Simulation summary

Compound; Space group; System; Method; Remark; Result; experiment
GeHfTe₄; Cmc2₁, No. 36; -; r²SCAN; -; "mass per unit volume 6.791 g/cc; avg. NN distance rNN 2.736 Å; a-axis lattice constant 4.013 Å; b-axis length 16.73 Å; unit-cell parameter c 11.09 Å; average distance from the Hf site to its 8 nearest neighbors 2.967 Å"; density = 7.35 g/cm³ (orthorhombic, 113 K, X-ray density), a = 3.979, b = 15.953, c = 10.973 Å (290 K, diffraction, on the paper's own axes)
AlAs; Pa-3; -; PBEsol; -; "mass per unit volume 4.039 g/cc; avg. NN distance rNN 2.428 Å; a-axis lattice constant 6.946 Å; average distance from the As site to its 4 nearest neighbors 2.485 Å"; AlAs (F-43m): density = 3.73 g/cm³ (300 K)
S₂SeTe₃Zn₆; Cm, No. 8; -; LDA; -; "mass per unit volume 5.488 g/cc; avg. NN distance rNN 2.401 Å; a-axis lattice constant 14.98 Å; b-axis length 4.029 Å; unit-cell parameter c 9.570 Å; lattice parameter β (conventional cell) 105.9 deg"; -
CoFe₃Ga₂V₂; R3m, No. 160; -; PBEsol; -; "mass per unit volume 8.601 g/cc; avg. NN distance rNN 2.437 Å; a-axis lattice constant 3.998 Å; unit-cell parameter c 19.57 Å; first-shell ⟨d⟩ at the Fe site 2.522 Å"; -
PbGe3; P-4m2; -; PBEsol; -; "mass per unit volume 6.540 g/cc; avg. NN distance rNN 2.557 Å; a-axis lattice constant 4.219 Å; unit-cell parameter c 6.064 Å; average distance from the Pb site to its 4 nearest neighbors 2.687 Å"; -
AuNbCGe; R3m; -; PBE; -; "mass per unit volume 8.671 g/cc; avg. NN distance rNN 2.214 Å; a-axis lattice constant 3.414 Å; unit-cell parameter c 21.32 Å; first-shell ⟨d⟩ at the Au site 2.154 Å"; -
HgTe₂Zn; P6₃mc, No. 186; -; PBEsol; -; "mass per unit volume 6.938 g/cc; avg. NN distance rNN 2.679 Å; a-axis lattice constant 4.443 Å; unit-cell parameter c 14.59 Å; average distance from the Te site to its 4 nearest neighbors 2.729 Å"; -
F₂GeNi₂O₄; Pnma, No. 62; -; r²SCAN; -; "mass per unit volume 5.247 g/cc; avg. NN distance rNN 1.792 Å; a-axis lattice constant 9.131 Å; b-axis length 8.319 Å; unit-cell parameter c 4.867 Å; average distance from the Ni site to its 6 nearest neighbors 1.911 Å"; -
C₂SiZr; P6₃mc, No. 186; -; PBE; -; "mass per unit volume 4.434 g/cc; avg. NN distance rNN 1.984 Å; a-axis lattice constant 3.314 Å; unit-cell parameter c 11.29 Å; average distance from the Zr site to its 4 nearest neighbors 2.154 Å"; -
fcc iron; Fm3̄m, No. 225; -; PBE; "not the ground state; doubtful"; "mass per unit volume 8.807 g/cc; avg. NN distance rNN 2.460 Å"; density = 7.65 g/cm³ (γ, fcc, high-temperature phase)
NbO₆SnSr₂; P4/mmm, No. 123; -; r²SCAN; -; "mass per unit volume 5.982 g/cc; avg. NN distance rNN 2.197 Å; a-axis lattice constant 5.751 Å; unit-cell parameter c 4.052 Å; average distance from the Nb site to its 6 nearest neighbors 2.030 Å"; -
Tl2TeCl6; Fm-3m; +0.75% biaxial strain in the (001) plane; LDA; -; "mass per unit volume 5.403 g/cc; avg. NN distance rNN 2.712 Å; smallest first-neighbour distance of tellurium 2.503 Å; maximum distance from Te to its first-shell neighbors 2.510 Å; lattice strain perpendicular to the (001) planes -0.848 %"; -